DFT results

According to DFT (r2SCAN), GeIrY<sub>2</sub> (P2<sub>1</sub>/m, No. 11) has an enthalpy of formation of -1.0 eV atom⁻¹.
According to DFT-PBEsol, Cd<sub>8</sub>SSe<sub>3</sub>Te<sub>4</sub> (Pm, No. 6) has an average nearest-neighbor distance around Se (CN = 4) of 2.672 Å and an average nearest-neighbor distance around S (CN = 4) of 2.588 Å.
According to SOGGA, a Tl dopant on a Si site (site 1 of 2) in β-B<sub>3</sub>Si (1/16 substitution) (remark: doubtful: the moment doesn't fit the electron count, so bands are partly filled on this k-mesh) has a theoretical maximum bandgap in the neighbourhood of the Fermi energy of 0.553 eV and a theoretical energy gap between occupied and unoccupied states of 0.000 eV. As measured, undoped B3Si (Imma) has a band gap of 2.0 eV (diffuse reflectance).
At the DFT (r2SCAN) level, Hf9TiN4 (P-1) (close pair) shows a DOS near E<sub>F</sub> (about ±0.4 eV) of 0.525 states/eV per atom and a defect–defect interaction energy (negative if attractive) of -0.033 eV.
At the DFT (LDA) level, a neutral As interstitial in Ga4Al4P5As3 (Pmm2) (32-atom cell) (remark: doubtful: the cell, or its vacuum, may be too small for this result) shows a theoretical energy gap between occupied and unoccupied states of 0.000 eV.
According to DFT (r2SCAN), a neutral vanadium-on-Mo antisite defect (site 1 of 3) in Ge<sub>5</sub>Mo<sub>3</sub>Si<sub>3</sub>V (Pm, No. 6) (calculated in a cell of 24 atoms) has a DOS near E<sub>F</sub> (about ±0.4 eV) of 0.339 states/eV per atom.
According to DFT-PBEsol, GeRu<sub>5</sub>Ti<sub>4</sub> (P4/mmm, No. 123) (remark: doubtful) has a DOS near E<sub>F</sub> (about ±0.2 eV) of 0.235 states/eV per atom.
According to DFT (r2SCAN), a Mo dopant on a Ti site (site 2 of 3) in Al<sub>2</sub>C<sub>2</sub>Ti<sub>3</sub>W (P3m1, No. 156) (1/12 substitution) has a unit-cell edge length a of 3.020 Å, a c lattice constant of 13.65 Å, a doped-site bond distance d<sub>avg</sub>, averaged over the 3 nearest neighbours of 2.116 Å and a relative change in volume per atom of -0.638 %.
At the optB88-vdW level, AlFe<sub>3</sub>Nb<sub>2</sub> (P6<sub>3</sub>/mmc, No. 194) shows a net magnetization of 0.7 Bohr magnetons per atom.
At the DFT-PBEsol level, a neutral vacant Ga site (site 1 of 6) in a sheet of Ga<sub>6</sub>SSe<sub>5</sub> (relative to the pure elements, supercell of 36 atoms) shows an energy of formation of 2.7 eV.
According to DFT (r2SCAN), the Ag<sub>2</sub>Ca<sub>4</sub>GaIn(11-20) surface (R-3m, No. 166) (10.4 Å thick layer) has a DOS near E<sub>F</sub> (about ±0.2 eV) of 0.679 states/eV per atom.
At the HSEsol level, a two-dimensional structure of Nb3 Re1 Se8 shows a highest spin magnetic moment among all atomic sites of 0.426 Bohr magnetons.